* S (space group C2/c): M05 calculated smallest direct gap 3.684 eV
* YAlTa2O8 (space group #3): SevenNet-0 (machine-learned potential) volume 11.9 Å³ per atom
* Sc2S2Te (space group #71): AM05 mean electron effective mass 0.55 electron masses
* MoSi2-type Ti2Pd (space group I4/mmm), +1.5% uniaxial strain along [001]: DFT-HSE06 density of states within about 0.2 eV of the Fermi level 0.469 states/eV per atom, mean Fermi velocity 5.688 10⁵ m/s
* TiSe (space group #62), +1.6% uniaxial strain along [001]: DFT-HSE06 calculated band gap 0.00 eV
* Ru4IrRhSi2 (space group P-4m2): PBEsol+DMFT calculated band gap 0.00 eV
* MgGa (space group #12): DFT-r2SCAN volume 18.9 Å³ per atom [measured: MgGa (I41/a): volume = 19.16 Å³/atom (diffraction)]
* Nb5Ru (space group P4/mmm), +1% biaxial strain in the (001) plane: DFT-r2SCAN calculated band gap 0.00 eV